{"formula": "Zr₆Rb₄BCl₁₈", "sg": "#12", "xc": "HSE06", "theoretical smallest direct gap [eV]": 0.66}
{"formula": "CdRh₃Zr₂", "sg": "#164", "xc": "r2SCAN", "reflection dip wavelength λ_dip [nm]": 430, "dip reflectivity R_dip [%]": 44}
{"formula": "Sc₃P₂Te", "sg": "#164", "xc": "r2SCAN", "ρ × λ (worst axis) [×10⁻¹⁶ Ω m²]": 129}
{"formula": "Cs₄GeBr₆", "sg": "#167", "xc": "r2SCAN + SOC", "valence-band spin splitting Δv [meV]": 0.00, "valence-band spin-splitting constant [eV Å]": 0.00, "spin splitting of the conduction band [meV]": 0.00, "conduction-band spin-splitting coefficient α [eV Å]": 0.00}
{"formula": "YPtAl3", "sg": "P21/m", "xc": "r2SCAN", "Pt–Al nearest-neighbor distance [Å]": 2.47, "Y–Al nearest-neighbor distance [Å]": 3.09}
{"formula": "EuLi₂K₅F₁₀", "sg": "#62", "xc": "r2SCAN", "volume [A^3/atom]": 14.9, "observed": "volume = 15.18 Å³/atom (295 K, diffraction)"}
{"formula": "SiI₂Br", "sg": "#12", "xc": "r2SCAN+rVV10", "hole effective mass along the b axis [m_e]": 2.4, "effective mass of holes in a direction inclined at 4° to [101] [m_e]": 2.4, "effective mass of holes in the [101̄] direction [m_e]": 6.0}
{"formula": "Zr4Ge3Si", "sg": "Pm", "xc": "r2SCAN", "volume [A^3/atom]": 18.5}
{"formula": "V₂AgS₄", "sg": "#12", "xc": "r2SCAN", "ρ × λ (worst axis) [×10⁻¹⁶ Ω m²]": 133, "degree of spin polarization of the current [%]": 100}
{"formula": "Zn₅Ni₆Nb", "sg": "#10", "xc": "r2SCAN", "ΔHf [eV per atom]": -0.23}
{"formula": "B₅H₁₁ (dihydropentaborane)", "sg": "#14", "xc": "r2SCAN+rVV10", "conduction-band effective mass 6° off the bc-plane normal [m_e]": 1.7, "electron m* (∥ b) [m_e]": 6.4, "electron effective mass along a direction 6° from [001] [m_e]": 7.5}
{"formula": "Fe₂BaF₇", "sg": "#14", "xc": "r2SCAN+U", "mean atoms-in-molecules (AIM) charge on Ba [e]": 1.77, "mean atoms-in-molecules (AIM) charge on Fe [e]": 1.87, "mean atoms-in-molecules (AIM) charge on F [e]": -0.79}
{"formula": "PbAs₂O₄ (lead(II) arsenite)", "sg": "#14", "xc": "r2SCAN", "6s orbital population per Pb atom (occupied states)": 1.8, "lead 6s band centre (filled states only, valence band top at zero) [eV]": -5.68, "6p orbital population per Pb atom (occupied states)": 1.0, "lead 6p band centre (filled states only, valence band top at zero) [eV]": -3.05, "4s orbital population per As atom (occupied states)": 1.3, "arsenic 4s band centre (filled states only, valence band top at zero) [eV]": -7.26}
{"formula": "In₃Ni₃Y₂La", "sg": "#38", "xc": "r2SCAN", "La 5d contribution to N(EF) in states per eV per La atom": 0.88, "La 4f contribution to N(EF) in states per eV per La atom": 0.12, "Y 4d contribution to N(EF) in states per eV per Y atom": 0.81, "Ni 3d contribution to N(EF) in states per eV per Ni atom": 0.45, "In 5s contribution to N(EF) in states per eV per In atom": 0.036, "In 5p contribution to N(EF) in states per eV per In atom": 0.64}
{"formula": "PuCe₃K₃O₈", "sg": "#166", "xc": "r2SCAN+U", "ΔHf [eV per atom]": -3.08}
{"formula": "ZnCuAgF₆", "sg": "#163", "xc": "HSE06", "theoretical band gap Eg [eV]": 1.22}